Computed values

compound & symmetry & case & observed & theory & remark & result \\
\hline
CuScO2 & P4/mmm & - & - & PBEsol & - & density of states within about 0.2 eV of the Fermi energy 0.284 states/eV per atom; Fermi velocity averaged over the Fermi surface 5.414 10⁵ m/s \\
Al4PAs3 & Amm2 & - & - & GFN1-xTB (tight binding) & - & lowest optical phonon frequency at Γ (imaginary shown as negative) 48.88 cm^-1 \\
CuCdInO3 & P3m1 & - & - & r2SCAN+D3(BJ) & - & density of states within about 0.2 eV of the Fermi energy 0.365 states/eV per atom \\
monoclinic NbW2Mo & P2/m & - & - & PBEsol & - & V/N 16.0 Å³/atom \\
GaZnAlO4 & R3m & on the lattice of ScZnAlO4 & - & PBEsol & - & lowest optical phonon frequency at Γ (imaginary shown as negative) 107.2 cm^-1 \\
rhombohedral Zr2Rh4AlAs & R-3m & on the lattice of Zr2Rh4AlSb & - & r2SCAN & - & theoretical band-gap energy 0.00 eV \\
monoclinic BiAlPAs & Cc & - & - & PET-OMat-S (machine-learned potential) & - & bulk modulus B0 43 GPa \\
orthorhombic TaW3S8 & Pmm2 & +1% biaxial strain in the (010) plane & - & PBE+D3(BJ) & - & V/N 18.0 Å³/atom \\
orthorhombic Fe4Co3Ni & Cmmm & - & - & LDA & - & density of states within about 0.2 eV of the Fermi energy 1.102 states/eV per atom; spin polarisation in the vicinity of the Fermi level -71.81 %; largest local spin magnetic moment μ_spin 2.709 μ_B \\
MoSn4S10 & P-3m1 & - & - & vdW-DF-cx & - & V/N 21.4 Å³/atom \\
B1 silver monochloride & - & - & shear modulus 8.1 GPa (rocksalt), Young's modulus 20 GPa, C11 60.1 GPa (NaCl type, single crystal, 298 K), C12 36 GPa (single crystal, 298 K), C44 6.25 GPa (single crystal, 293 K, ultrasonic) & GFN1-xTB (tight binding) & - & Hill-averaged shear modulus GH 8.88 GPa; aggregate Young's modulus Y (VRH) 25.44 GPa; c11 105.2 GPa; c12 42.25 GPa; c44 2.36 GPa \\
tetragonal CsAs4F13 & I-4 & - & - & PBEsol & - & lowest optical phonon frequency at Γ (imaginary shown as negative) 37.73 cm^-1; mean electronic dielectric constant ε∞ 2.376; zero-frequency electronic refractive index (directional average) 1.542; optical birefringence (extraordinary minus ordinary) 0.019 \\
monoclinic PtIr3GeSi3 & Pm & +0.8% uniaxial strain along [010] & - & PBEsol & - & density of states within about 0.2 eV of the Fermi energy 0.275 states/eV per atom; energy difference ΔE with respect to the unstrained lattice 0.487 meV per atom; applied uniaxial stress (σ > 0 for tension) 1.131 GPa \\
rhombohedral MgZnSn2O6 & R3 & - & - & optB88-vdW+U & doubtful & hole effective mass (harmonic mean over directions) 2.580 m0 \\
monoclinic AuAgTe4 & P2/c & -0.75% uniaxial strain along [010] & - & PET-OMAD-S+D3(BJ) (machine-learned potential) & doubtful: it relaxed to a cell whose proportions differ from the given one's by over 8% & lowest optical phonon frequency at Γ (imaginary shown as negative) 44.84 cm^-1 \\
tetragonal Sr2Cu3O4Cl2 & I4/mmm & - & a = 5.462, c = 12.591 Å (diffraction) & LDA & - & cell length a 5.348 Å; lattice constant c 12.34 Å; ρ 4.713 g/cm³; average distance from each atom to its closest neighbor 2.214 Å \\
monoclinic Pt3Pd2Ni3Si4 & Pm & +0.5% uniaxial strain along [001] & - & PBE & - & cell length a 6.294 Å; b 3.581 Å; lattice constant c 7.216 Å; ρ 11.09 g/cm³; average distance from each atom to its closest neighbor 2.348 Å; smallest first-neighbour distance of silicon 2.212 Å \\
monoclinic InAlGa2N3P & Pm & - & - & r2SCAN & - & smallest first-neighbour distance of indium 2.121 Å; largest In–ligand distance in the first coordination shell 2.397 Å \\
orthorhombic ordered AgCl0.5Br0.5 & Imma & - & - & GFN1-xTB (tight binding) & - & V/N 23.5 Å³/atom \\
monoclinic ordered PtGe0.25Si0.75 & Pm & - & - & PBEsol & - & V/N 15.2 Å³/atom \\
YAl2GaN4 & I4/mmm & - & - & r2SCAN & - & formation energy per atom -0.95 eV/atom \\
RbCl & Fm-3m & on the lattice of KCl & unstrained RbCl (Fm-3m): static permittivity 5.1 & PBEsol & - & static k value 4.4 \\
tetragonal NbRu & P4/mmm & +0.5% uniaxial strain along [110] & - & SevenNet-0 (machine-learned potential) & without LO-TO splitting & highest Γ-point phonon frequency 51 cm^-1 \\
gallium monoarsenide & - & +2% uniaxial strain along [110] & - & GFN1-xTB (tight binding) & - & lowest optical phonon frequency at Γ (imaginary shown as negative) 204.4 cm^-1 \\